First-principles data

With DFT (LDA), we obtain for the Mg₂Si(101̄0) surface (P6̄2m, hexagonal) (6.1 Å slab) a vacuum work function of 4.1 eV. Calculations on a neutral interstitial H atom (Hᵢ) in WLa₂O₆ (P2₁/c, monoclinic) (36-atom simulation cell) with DFT-r2SCAN yield a total spin moment ms of the cell of 1 Bohr magnetons and a largest local magnetic moment (spin contribution) of 0.397 Bohr magnetons. Calculations on the NiYGe₃(100) surface (Cmmm, orthorhombic) (6.1 Å slab) with DFT-r2SCAN yield an electronic DOS in a window of about ±0.2 eV centered on the Fermi energy of 0.531 states/eV per atom. With DFT (LDA), we obtain for a neutral Zn monovacancy (VZn) in ZnCu₂IrSc₄ (R3̄m, rhombohedral) (32-atom host supercell, chemical potentials taken from the elemental phases) (remark: doubtful: it includes the strain energy of another functional's geometry) a defect formation energy of 1.7 eV. Calculations on a neutral Ag vacancy (16-fold site) in SrAg5 (F-43m) (24-atom cell) with DFT-r2SCAN yield an electronic DOS in a window of about ±0.4 eV centered on the Fermi energy of 0.376 states/eV per atom. Calculations on an ultrathin sheet of SnPdSe₃ (P2₁/m, monoclinic) (thickness of 2 layers) with optB88-vdW yield a calculated band gap Eg of 0.0 eV. With MACE-MPA-0+D3(BJ) (machine-learned potential), we obtain for Hf₂LaKO₆ (C2/m, monoclinic) a bulk modulus B0 of 84 GPa. Calculations on the Mo₂W₃Nb₄(101̄0) surface (P3̄m1, trigonal) (3.9 Å slab) with DFT-r2SCAN yield a vacuum work function of 4.1 eV. Calculations on the PdIrSi₂(010) surface (Pmc2₁, orthorhombic) (6.1 Å slab) with DFT-PBEsol yield a surface formation energy of 2.1 J m-2. With DFT-r2SCAN, we obtain for a neutral Pd monovacancy (VPd) (next to 3 Au, 6 Pd and 3 Zn) in Zn₂Au₂Pd₅ (C2/m, monoclinic) (36-atom host supercell, chemical potentials taken from the elemental phases) a defect formation energy of 1.3 eV. Calculations on the Al₂ZnW(100) surface (I4̄m2, tetragonal) (5.5 Å slab) with SCAN+rVV10 yield an electronic DOS in a window of about ±0.2 eV centered on the Fermi energy of 0.774 states/eV per atom. With SevenNet-l3i5 (machine-learned potential), we obtain for triclinic WCuO₄ (P1̄, triclinic) (remark: not the ground state) an average volume per atom of 12 Å³/atom. In the lab, it shows a volume of 11.10 Å³/atom (diffraction).